DFT results

Q: What does PET-OMat-S (machine-learned potential) give for D023 HfAl3 (space group I4/mmm)?
A: The average volume per atom is 17.2 Å³/atom.

Q: What does MACE-MPA-0 (machine-learned potential) give for CaGe2 (space group Cmmm) (remark: doubtful: it relaxed to a cell whose proportions differ from the given one's by over 8%)?
A: The average volume per atom is 24.0 Å³/atom.

Q: What does DFT-LDA give for ordered AlAs0.875Sb0.125 (space group Pm) (uniaxially strained by +2.4% along [010], zero transverse strain)?
A: The harmonic mean of the directional hole effective masses is 0.271 mₑ.

Q: What does rev-vdW-DF2 give for GeZnSSe (space group P-6m2) (1.5 GPa)?
A: The average volume per atom is 25.1 Å³/atom.

Q: What does MACE-MPA-0 (machine-learned potential) give for SnSi2Ge3 (space group Cm) (ordered Cm structure)?
A: The G_Hill is 29.86 GPa, the polycrystalline Young's modulus (Hill) is 77.38 GPa, the highest Γ-point phonon frequency of the simulation cell is 309.7 cm^-1, the energy relative to the ordered Cc structure is 7.603 meV per atom, the Hill-averaged Poisson ratio is 0.296 and the empirical Vickers hardness estimate is 4.509 GPa.

Task: estimate the HSE06@PBE result for ordered Ge1.5Si1.5N4 (space group P-6) (-1.5% (0001) biaxial strain).
Answer: calculated direct band gap 4.840 eV

Task: estimate the PW91 result for CrSi2 (space group P6_422).
Answer: G_Hill 148.8 GPa, polycrystalline Young's modulus (Hill) 351.8 GPa, elastic tensor component C11 380.9 GPa, elastic tensor component C12 62.84 GPa and elastic tensor component C13 96.48 GPa
Experimentally, it has a shear modulus of 153.3 GPa (single crystal), a Young's modulus of 347 GPa, a C11 of 372.2 GPa (single crystal), a C12 of 45.3 GPa (single crystal) and a C13 of 82.6 GPa (single crystal).

Task: estimate the DFT (PBEsol) result for Cd2Zn2SeSTe2 (space group P3m1) (on the lattice of Hg2Zn2SeSTe2).
Answer: harmonic mean of the directional hole effective masses 0.197 mₑ

Task: estimate the MACE-MPA-0 (machine-learned potential) result for Fe3N (space group P6322) (+1% biaxial strain in the (11-20) plane).
Answer: E_strained − E_unstrained 1.793 meV per atom and avg. in-plane stress (+ = tension) 2.769 GPa

Task: estimate the PBE+D3(BJ) result for TiS2 (space group P-3m1) (+1% (0001) biaxial strain).
Answer: mean magnitude of the group velocity on the Fermi surface 3.115 10⁵ m/s, E_strained − E_unstrained 1.575 meV per atom and avg. in-plane stress (+ = tension) 1.657 GPa

Q: What does DFT (PBE) give for ordered Ba0.5Sr0.5ZrO3 (space group Amm2) (+1.5% (001) biaxial strain)?
A: The electron effective mass is 0.51 mₑ.

Q: What does DFT (PBE) give for a sheet of BiSbSe3?
A: The ionisation energy is 5.69 eV.

Q: What does DFT-LDA give for cubic LaAlO3 (remark: doubtful: it includes the strain energy of another functional's geometry)?
A: The ΔEf is -3.65 eV/atom.
Experiment gives LaAlO3 (R-3c) a formation enthalpy of -3.7185 eV/atom (298 K).

Q: What does GFN1-xTB (tight binding) give for ordered InSb0.25As0.75 (space group P3m1)?
A: The average volume per atom is 29.6 Å³/atom.

Q: What does r2SCAN meta-GGA give for ordered Na0.5Li0.5LaHf2O6 (space group P1)?
A: The ΔEf is -3.63 eV/atom.

Q: What does MACE-MPA-0 (machine-learned potential) give for Hf3TiCN3 (space group P4mm) (+1% (110) biaxial strain)?
A: The average volume per atom is 11.5 Å³/atom.